DFT results

spinel ZnGa2O4 (Fd-3m) was studied in B3LYP, where its electronic permittivity equals 3.70. Measurements on it find an electronic permittivity of 3.78 (single crystal, infrared ellipsometry).
RbBa₂P₅O₁₅ (Pc, monoclinic) was studied in HSE06+D3, where its computed least direct gap equals 7.31 eV.
SmBiW₂O₉ (Pnma, orthorhombic) was studied in DFT (PBE), where its lattice constant a equals 32.896 Å, its lattice constant b equals 5.736 Å and its lattice constant c equals 4.029 Å. When it is measured, a = 32.38, b = 5.664, c = 3.996 Å (293 K, diffraction, on the paper's own axes).
Within HSEsol, SrAl2O4 (P21) is found to have a computed least direct gap of 6.04 eV. Measurements on it find an optical gap of 6.5 eV (onset of fundamental absorption in VUV spectra).
BaB₆ (Pm-3m, cubic) was studied in r2SCAN-L, where its volume equals 11.1 Å³/atom. In experiments on it, the volume is 11.11 Å³/atom (diffraction).
Within BEEF-vdW, TlGaTe2 (I4/mcm) is found to have a lattice constant a of 8.753 Å and a lattice constant c of 7.030 Å. Experimentally, it has a = 8.429, c = 6.865 Å (diffraction).
type-II clathrate Na₃Si₁₇ was studied in revPBE+D3, where its volume equals 19.3 Å³/atom.
Within BLYP, hexagonal CrH is found to have a formation energy of 0.12 eV/atom. In the lab, CrH (P63/mmc) shows a formation enthalpy of -6 kJ/mol (298 to 423 K).
Within PBE0, Pb₂NbO₂(SeO₃)₂Cl (P2₁, monoclinic) is found to have a formation energy of -1.46 eV/atom.
M'-YTaO₄ (P2/c, monoclinic) was studied in vdW-DF-cx, where its lattice constant a equals 5.111 Å, its lattice constant b equals 5.429 Å, its lattice constant c equals 5.295 Å and its cell angle β equals 96.62 degrees. As measured, YTaO4 (P2/c) has a = 5.11, c = 5.292 Å (XRD, on the paper's own axes).
beta-FeB (Pnma) was studied in DFT (PBE), where its magnetic moment equals 0.58 μB/atom. As measured, it has a saturation moment per atom of 0.56 μB (FeB type, bulk magnetic measurements).
xenotime-type LuPO₄ was studied in BEEF-vdW, where its volume equals 11.9 Å³/atom. As measured, it has a volume of 11.40 Å³/atom (diffraction).